1. LiTl₂CoF₆ in #15: PBE+U highest spin moment of any atom 3.250 Bohr magnetons
2. Cs₃FeS₄ in #139: r2SCAN meta-GGA (remark: not the ground state; doubtful: two programs disagree under PBEsol) highest spin moment of any atom 3.137 Bohr magnetons
3. epsilon-Fe₃N, udud magnetic order: WC highest spin moment of any atom 1.506 Bohr magnetons, energy referenced to the calculation started from parallel spins 157.1 meV per Fe atom; vs experiment: Fe3N (P6322): ordered moment = 2 μB (powder, for Fe, SQUID magnetometry)
4. MgVN₂ in #166, AFM, alternating (101̄1) planes: HISS highest spin moment of any atom 0.850 Bohr magnetons
5. wolframite-type MnMoO₄ in #13, ε_biax = -1.5% in the (001) plane: MS-PBEl highest spin moment of any atom 4.377 Bohr magnetons, energy difference ΔE with respect to the unstrained lattice 2.605 meV per atom, avg. in-plane stress (+ = tension) -2.245 GPa
6. La4MnPdN4 in Cmmm: r2SCAN meta-GGA (remark: doubtful: two programs disagree under PBEsol) highest spin moment of any atom 3.600 Bohr magnetons
7. TbOF in #67: r2SCAN-L highest spin moment of any atom 5.762 Bohr magnetons
8. Sr₃CoZnO₆ in #167, ferromagnetic order: HSE06 hybrid DFT highest spin moment of any atom 1.050 Bohr magnetons
9. YUO₄ in #141: MS1 highest spin moment of any atom 1.090 Bohr magnetons
10. IrSi₄O₁₀ in #130: rVV10 (remark: doubtful: two programs disagree under rVV10) highest spin moment of any atom 1.421 Bohr magnetons
11. SnMn₂SeS₂ in #12: HISS (remark: not the ground state) highest spin moment of any atom 4.238 Bohr magnetons
12. Fe₇Sn₇F₃₄ in #12, same cell size and shape as Fe₇Pb₇F₃₄: LDA+U highest spin moment of any atom 4.254 Bohr magnetons
13. MgMn₂SSe₂ in #44: PBEsol+SOC (remark: not the ground state) highest spin moment of any atom 4.349 Bohr magnetons, highest atom-resolved orbital moment mL in absolute value 0.009 Bohr magnetons
14. stannite-type CuMn2InSe4 in I-42m: PBEsol+U highest spin moment of any atom 4.509 Bohr magnetons
15. H₄CrO₂Cl₂ in #12, two-up, one-down spin sequence: WC highest spin moment of any atom 2.984 Bohr magnetons, ΔE relative to the FM-initialised state -12.83 meV per Cr atom
16. BeFe₂Si in #225, same cell size and shape as CoFe₂Si: HSE06 hybrid DFT highest spin moment of any atom 1.061 Bohr magnetons